Compound  Space group  System  lab value  Theory  Remark  Result
As2 Cu1 Mn1 O7  C2  -  -  PBE+U  -  atomic volume 13 Å³/atom
Al1 Ga1 N2  P3m1  -2.4% biaxial strain in (10-10), no Poisson relaxation  -  PET-MAD-S 1.6 (machine-learned potential)  -  E_strain 19.02 meV atom⁻¹; avg. in-plane stress (+ = tension) -12.29 GPa
Mo1 O9 W2  Cmmm  uniaxial strain ε = -2.25% along [010]  -  HSE06@PBE  -  computed electronic band gap 1.9 eV
Pb2HfTiO6  P4/mmm  -  -  DFT-PBE  doubtful  electron effective mass 0.78 mₑ
Ge6 Se1 Sn1 Te6  Cm  -  -  DFT-PBE  -  electron effective mass 0.30 mₑ
platinum diarsenide  Pa-3  -  volume = 17.70 Å³/atom (diffraction)  DFT-PBE  -  atomic volume 19 Å³/atom
Ag2ZnO4  I41/amd  -  -  MACE-MPA-0 (machine-learned potential)  -  lowest zone-centre optic mode frequency (negative when imaginary) 64.36 cm⁻¹
Ag1 Ni2 Sn1  Fm-3m  +3.6% biaxial strain in (110), no Poisson relaxation  -  DFT (LDA)  -  electronic DOS in a window of about ±0.2 eV centered on the Fermi energy 0.618 states/eV per atom; average Fermi velocity 5.701 10⁵ m/s
AlB5N6  R32  -2% biaxial strain in the (0001) plane  -  LAK  -  computed electronic band gap 4.7 eV
Al6 As3 P2 Sb1  Cm  same cell size and shape as Ga6P2As3Sb  -  DFT-PBEsol  -  electron effective mass 0.32 mₑ
Cd4 S1 Se1 Te2  Pm  -  -  DFT-PBE  -  unit-cell parameter a 7.767 Å; unit cell dimension b 4.487 Å; unit-cell parameter c 7.775 Å; volumetric mass density 5.301 g/cm^3; mean nearest-neighbor separation 2.675 Å; angle between the a and c axes of the conventional cell 109.4 °
CeNi2Ge2  I4/mmm  -  -  PET-OMat-S (machine-learned potential)  -  atomic volume 17 Å³/atom